{"formula": "Tl3CuNb2Se12", "sg": "No. 14", "xc": "r2SCANh", "volume [Å³/atom]": 28, "experiment": "volume = 26.09 Å³/atom (175 K, diffraction)"}
{"formula": "CeS", "sg": "Fm-3m", "xc": "PBE+D3", "volume [Å³/atom]": 22, "experiment": "volume = 24.11 Å³/atom (diffraction)"}
{"formula": "ordered chalcopyrite zinc tin diphosphide", "xc": "r2SCAN, at 300 K with vibrations", "volume [Å³/atom]": 23}
{"formula": "Na3Li(SO4)2·6H2O", "sg": "No. 161", "xc": "BEEF-vdW", "volume [Å³/atom]": 10}
{"formula": "HfAu2", "sg": "No. 139", "xc": "vdW-DF3-opt2", "volume [Å³/atom]": 18}
{"formula": "Ru2TiSi", "sg": "Fm-3m", "xc": "SCAN", "volume [Å³/atom]": 13}
{"formula": "GdAl2", "sg": "Fd-3m", "xc": "rev-vdW-DF2", "volume [Å³/atom]": 20}
{"formula": "C14 zirconium dialuminide", "sg": "No. 194", "xc": "PBE0", "volume [Å³/atom]": 18}
{"formula": "Li2ZrF6", "sg": "P-31m", "xc": "vdW-DF-cx", "volume [Å³/atom]": 11, "experiment": "volume = 11.12 Å³/atom (diffraction)"}
{"formula": "CsIO3 (caesium iodate)", "sg": "No. 160", "xc": "revPBE+D3", "volume [Å³/atom]": 22, "experiment": "volume = 20.37 Å³/atom (296 K, diffraction)"}
{"formula": "YMnO3", "sg": "P63cm", "xc": "HSE06+D3", "volume [Å³/atom]": 12, "experiment": "volume = 12.41 Å³/atom (293 K, diffraction)"}
{"formula": "alpha-iron tetraphosphide", "sg": "No. 14", "xc": "r2SCAN meta-GGA", "volume [Å³/atom]": 14, "experiment": "FeP4 (C2221): volume = 14.13 Å³/atom (diffraction)"}